Calculated properties

| compound | space group | case | method | result | experiment |
|---|---|---|---|---|---|
| Ruddlesden–Popper Sr3Ti2O7 | I4/mmm | on the r2SCAN structure | DFT-HSE06 | theoretical band gap Eg 3.44 eV | band gap = 3.2 eV (layered perovskite) |
| Ba2YInTe5 | Cmc2_1 | - | PBE0 | mean atomic volume 36.9 Å^3/atom | volume = 35.49 Å³/atom (153 K, diffraction) |
| Cs2Ag2TiS4 | P42/mcm | - | PBE+D3 | mean atomic volume 27.1 Å^3/atom | volume = 27.35 Å³/atom (153 K, diffraction) |
| alpha-tungsten hexachloride | - | - | DFT-r2SCAN | heat of formation -1.06 eV per atom | formation enthalpy = -602.5 kJ/mol (298 K) |